Simulation summary

1. Cr2FeO4 [Fd-3m, cubic]: BEEF-vdW volume 10.8 Å³/atom; vs expt.: volume 10.50 Å³/atom (diffraction)
2. CoSb3 [Im-3, cubic], on the r2SCAN structure: DD-r2SCANH computed least direct gap 0.58 eV; vs expt.: band gap 0.04 eV (skutterudite, p-type, low-temperature quantum oscillations, Shubnikov-de Haas)
3. B2 AgSc [Pm-3m, cubic]: rVV10 energy of formation -0.28 eV/atom; vs expt.: formation enthalpy -52.5 kJ/mol
4. Fe2As [P4/nmm]: revPBE+D3 longitudinal speed of sound 5.07 km/s, transverse speed of sound 2.09 km/s, Debye temperature 302 K; vs expt.: Debye temperature 296 K (polycrystal, calorimetric, low-temperature specific heat)
5. Ta2Mn3O8 [I41/a, tetragonal]: r2SCAN+rVV10 cohesive energy 6.45 eV per atom
6. marcasite-type FeSe2 [Pnnm]: BEEF-vdW isotropic shear modulus 86.9 GPa, isotropic Young's modulus 206 GPa, isotropic Poisson's ratio 0.184, elastic constant C11 206 GPa, elastic constant C12 37.0 GPa, elastic constant C13 74.5 GPa
7. Al2SrO4 [P21, monoclinic]: DFT-PBEsol volume 13.6 Å³/atom; vs expt.: volume 13.71 Å³/atom (diffraction)
8. NaCl-type SrTe: r2SCAN, corrected for spin-orbit coupling energy of formation -2.03 eV/atom
9. Nd10OSe14 [I41/acd, tetragonal]: DFT (r2SCAN) lattice constant a 15.728 Å, lattice constant c 20.807 Å; vs expt.: a = 15.598, c = 20.629 Å (293 K, diffraction)
10. topaz-OH (Al2SiO6H2) [Pnma, orthorhombic]: hybrid DFT (HSE06) lattice constant a 8.951 Å, lattice constant b 8.538 Å, lattice constant c 4.672 Å
11. perovskite TiEuO3 [Pm-3m, cubic]: HSEsol energy of formation -3.37 eV/atom
12. fluorite TbO2 [Fm-3m]: PET-OMat (a learned potential that was trained on PBE), at its own relaxed structure and not DFT's (remark: in space group I4/mmm) energy of formation -2.73 eV/atom; vs expt.: formation enthalpy -971.4 kJ/mol (powder, solution calorimetry on a series of terbium oxides)
13. V2FeO4 [Fd-3m, cubic]: r2SCANh elastic constant C33 299 GPa, elastic constant C44 77.4 GPa, elastic constant C66 77.4 GPa
14. rocksalt AgBr: DFT-PBEsol volume 22.9 Å³/atom; vs expt.: volume 24.04 Å³/atom (diffraction)
15. Hg3Tl2S4 [C2/c, monoclinic]: DFT (LDA) energy of formation -0.23 eV/atom
16. α-Mg3Bi2 [P-3m1]: PBE+D3 elastic constant C33 76.0 GPa, elastic constant C44 17.8 GPa, elastic constant C66 15.1 GPa
17. Ca3Ga3TaSi2O14 [P321]: vdW-DF-cx lattice constant a 8.096 Å, lattice constant c 4.988 Å; vs expt.: a = 8.112, c = 4.986 Å (diffraction)
18. Bi2Ba3TeO9 [P-3c1, trigonal]: AM05 computed band gap 2.23 eV
19. rocksalt EuSe: r2SCAN+D3 elastic constant C33 131 GPa, elastic constant C44 24.4 GPa, elastic constant C66 24.4 GPa; vs expt.: C44 22.8 GPa (cubic, 77 K)
20. alpha-CsCl [Pm-3m, cubic]: optB88-vdW computed band gap 5.30 eV; vs expt.: band gap 8.3 eV (CsCl type, mostly low-temperature values)
21. CoLaGe3 [I4mm, tetragonal]: BEEF-vdW net moment 0.00 μB/atom
22. CuSiO3·H2O [R-3]: optB86b-vdW isotropic shear modulus 39.2 GPa, isotropic Young's modulus 103 GPa, isotropic Poisson's ratio 0.313, elastic constant C11 147 GPa, elastic constant C12 69.3 GPa, elastic constant C13 57.9 GPa
23. VEuO4 [I41/amd, tetragonal]: rev-vdW-DF2 volume 14.1 Å³/atom
24. BiAgCs2Br6 [Fm-3m, cubic]: r2SCANh volume 36.4 Å³/atom
25. rock-salt KBr [Fm-3m]: r2SCAN+D3 energy of formation -2.01 eV/atom; vs expt.: formation enthalpy -393.9 kJ/mol (compiled standard enthalpy)
26. Co2Al5 [P63/mmc]: HSEsol Debye temperature 654 K; vs expt.: Debye temperature 601 K (single crystal, calorimetric, relaxation calorimetry)
27. haydeeite (Cu3MgO6H6Cl2): MS2 volume 10.8 Å³/atom; vs expt.: volume 10.88 Å³/atom (293 K, diffraction)
28. cubic GeTe: HSE06+D3 lattice constant a 5.859 Å; vs expt.: a = 6 Å (cubic rock-salt)
29. SnCu2S3 [Cc, monoclinic]: hybrid DFT (HSE06) computed least direct gap 0.77 eV
30. hexagonal GaInO3: rVV10 lattice constant a 3.381 Å, lattice constant c 12.255 Å; vs expt.: a = 3.31, c = 12.039 Å (database record of J. Inorg. Nucl. Chem. 30)
31. fcc Ir: MS2 bulk modulus 401 GPa; vs expt.: bulk modulus 383 GPa (fcc, powder, 300 K, diamond-anvil cell x-ray diffraction)
32. cryolite (AlNa3F6): SCAN volume 11.3 Å³/atom; vs expt.: volume 11.74 Å³/atom (diffraction)